Simulation summary

HSE06 predicts that Sr₃P₂ (C2/m) has a mean distance from P to its 4 nearest neighbours of 3.031 Å.

rVV10 predicts that PdAlF₆ (C2/m) has a bulk modulus of 49 GPa.

r2SCAN predicts that PbGe₃Si (Imm2) (same cell size and shape as SnGe₃Si) has a lowest optical phonon at the zone centre (negative if imaginary) of 31.25 cm⁻¹.

SevenNet-l3i5 (machine-learned potential) gives PbRu2O6 (P-31m) (on the lattice of PbMn2O6) (remark: without LO-TO splitting) a highest zone-center phonon of 561 cm⁻¹.

PBEsol predicts that carobbiite (KF) ((111) biaxial strain, ε = +0.8%) has a calculated band gap of 6.07 eV. Measurements on unstrained KF (Fm-3m) find a band gap of 10.8 eV.

HSE06 predicts that SiGe (P3m1) (external pressure of 4.5 GPa) has a calculated smallest direct gap of 1.502 eV.

r2SCAN+D3(BJ)-ATM predicts that In₃Ga₂AlP₆ (C222) has a formation energy of -0.46 eV per atom.

r2SCAN+D3(BJ) gives C₅H₃ClN₂O₂ (P1) (external pressure of 4 GPa) (remark: without LO-TO splitting) a highest zone-center phonon of 3256 cm⁻¹.

HSE06 gives In3Ga2Al2P7 (R3m) a volume of 22.6 Å³ per atom.

r2SCAN gives K₂NaSbO₄ (I4̄) a formation energy of -1.72 eV per atom.

mTASK gives BeZnTe₂ (P4̄m2) a calculated band gap of 2.72 eV.

r2SCAN predicts that BaSr₂MgTe₄ (Cmmm) has a formation energy of -1.75 eV per atom.

r2SCAN predicts that CaLiScIn (F4̄3m) has a lowest optical phonon at the zone centre (negative if imaginary) of 128.0 cm⁻¹.

r2SCAN predicts that TeO3 (R-3c) (-4.5% biaxial strain in the (11-20) plane) has a volume of 10.7 Å³ per atom. When unstrained TeO3 (R-3c) is measured, the volume is 11.27 Å³/atom (diffraction).

HSE06 predicts that Ba₃Ti₂O₇ (I4/mmm) has a volume of 14.1 Å³ per atom.

HSEsol gives Ga₂AlBN₄ (P4̄2m) a calculated smallest direct gap of 4.228 eV.

r2SCAN predicts that TaWRu4Ag2 (C2/m) has a mean distance from the Ag site to its 12 nearest neighbours of 2.763 Å.

PET-OMat-S (machine-learned potential) predicts that TiTa₂V₃N₆ (P3m1) has a bulk modulus of 320 GPa.

vdW-DF-cx gives K₃AlP₂ (Ibam) ((001) biaxial strain, ε = +2.4%) an energy relative to the unstrained cell of 4.672 meV/atom and a mean in-plane stress, positive in tension of 1.055 GPa.

HSE06 predicts that CdCuSi (F4̄3m) has a calculated band gap of 0.00 eV.

LDA gives BaHfP₂ (R3̄m) a formation energy of -1.17 eV per atom.

r2SCAN predicts that B1 HfN (-2.4% [111] uniaxial strain) has a lattice constant a of 4.512 Å, a density of 13.93 g/cm³, a mean distance to the nearest neighbour of 2.256 Å, a shortest distance from Hf to its first shell of neighbours of 2.256 Å, a longest distance from Hf to its first shell of neighbours of 2.256 Å and a mean transverse strain of 0.732 %. In the lab, unstrained HfN (cubic, Fm-3m) shows a = 4.526 Å and a density of 13.8 g/cm³ (298 K).

r2SCAN gives MgAl₂O₄ spinel (Fd3̄m) (-1% [110] uniaxial strain) a volume of 9.4 Å³ per atom. In experiments on unstrained MgAl2O4 (Fd-3m), the volume is 9.45 Å³/atom (diffraction).

HSE06 predicts that Cd₅SSe₄ (R3m) has a calculated band gap of 1.52 eV.

LDA gives Zr₄C₅ (I4/m) (same cell size and shape as Ti₄C₅) a density of states within about 0.2 eV of the Fermi level of 0.336 states/eV per atom.

DD-RSH-CAM gives CsRb₂KH₄ (P4/mmm) ((001) biaxial strain, ε = -4.5%) a calculated band gap of 4.83 eV.

PBEsol predicts that MgCrO₄ (Cmcm) has a volume of 12.1 Å³ per atom. Measurements on it find a volume of 11.78 Å³/atom (diffraction).

PET-OMat-S (machine-learned potential) gives Hf₂WIn (P4/mmm) (remark: without LO-TO splitting) a highest zone-center phonon of 166 cm⁻¹.

HSE06 gives CsYTlInI6 (R3) (remark: doubtful: it includes the strain energy of another functional's geometry) an energy of mixing from CsYTl2I6 and CsYIn2I6 in the R3 structure of -0.422 meV/atom.

PET-OMat-S (machine-learned potential) predicts that Mg₂SiGeAs₄ (I4̄) has a shear modulus (Hill average) of 27.43 GPa, a Young's modulus (Hill average) of 70.38 GPa, an elastic constant C11 of 84.88 GPa, an elastic constant C12 of 40.35 GPa, an elastic constant C13 of 42.61 GPa and an elastic constant C33 of 68.05 GPa.

LDA predicts that RuPdNi₂ (P4/mmm) has a density of states within about 0.2 eV of the Fermi level of 1.647 states/eV per atom and a mean Fermi velocity of 2.700 10⁵ m/s.

SevenNet-l3i5 (machine-learned potential) gives Ba2CuTeO6 (I4/mmm) a lowest optical phonon at the zone centre (negative if imaginary) of -53.86 cm⁻¹.